r2SCAN run on Pb1 Se5 Sn4 (space group I4/m) finished: average volume per atom = 28 Å3/atom
r2SCAN+rVV10 run on Fe1 Si2 (space group Fm-3m), +0.5% biaxial strain in the (111) plane finished: average volume per atom = 13 Å3/atom; vs experiment: unstrained Fe1 Si2 (P4/mmm): volume = 12.88 Å³/atom (diffraction)
rVV10 run on ordered EuGa0.5Al0.5 (space group R3m) finished: average volume per atom = 28 Å3/atom
r2SCAN run on Rh1 Ti2 (space group I4/mmm), -3.6% biaxial strain in the (001) plane finished: average volume per atom = 15 Å3/atom
HSE06 run on PdAuCuSn2 (space group P3m1) finished: average volume per atom = 19 Å3/atom
MEAM (force field) run on PtNi5 (space group P-6m2), +0.75% biaxial strain in the (0001) plane finished: average volume per atom = 12 Å3/atom
PBEsol run on Mo1 Nb1 Pt2 Rh2 Zn2 (space group C222) finished: average volume per atom = 14 Å3/atom
PBEsol run on C2 Zr3 (space group P-3m1), +0.75% biaxial strain in the (11-20) plane finished: average volume per atom = 15 Å3/atom
vdW-DF-cx run on Au1 F6 Nb1 (space group Fm-3m) finished: average volume per atom = 21 Å3/atom
MACE-MPA-0+D3(BJ) (machine-learned potential) run on Au1 Cl2 I1 Na1 Rb3 (space group Pm) finished: average volume per atom = 36 Å3/atom
vdW-DF-C09 run on Cu1 Pt1 Sr1 (space group P-6m2) finished: average volume per atom = 22 Å3/atom
HISS run on As1 Ba1 Sc1 (space group P4/nmm) finished: average volume per atom = 34 Å3/atom
r2SCAN+D3(BJ) run on Al1 Au1 S2 (space group Pccm) finished: average volume per atom = 22 Å3/atom
r2SCAN run on Bi1 Cu3 Se4 (space group C2/m) finished: average volume per atom = 21 Å3/atom
HSE06 run on Ca1 Ga3 Li1 Ru1 (space group R3m) finished: average volume per atom = 18 Å3/atom
HSE06 run on Cr1 Mo1 Ti1 (space group Imma) finished: average volume per atom = 15 Å3/atom
r2SCAN run on N4 Ta1 Ti2 W1 (space group I4/mmm) finished: average volume per atom = 10 Å3/atom
HSE06 run on Ir1 Sb1 V1 (space group F-43m), at 2.5 GPa finished: average volume per atom = 18 Å3/atom
HSEsol run on Li3 Sn1 (space group Fm-3m), at 3 GPa finished: average volume per atom = 16 Å3/atom
PET-OMat-S (machine-learned potential) run on In1 Ni6 W1 (space group P4/mmm) finished: average volume per atom = 12 Å3/atom
rVV10 run on TaS2H (space group R3m) finished: average volume per atom = 16 Å3/atom
r2SCAN+SOC run on Ge2 La1 Mg1 Pt1 (space group I-4m2) finished: average volume per atom = 20 Å3/atom
r2SCAN+rVV10+SOC run on BaMgAu (space group P4/nmm) (remark: doubtful: it relaxed to a cell whose proportions differ from the given one's by over 8%) finished: average volume per atom = 29 Å3/atom
r2SCAN run on InAlPAs (space group P3m1), -3% uniaxial strain along [1-100] finished: average volume per atom = 24 Å3/atom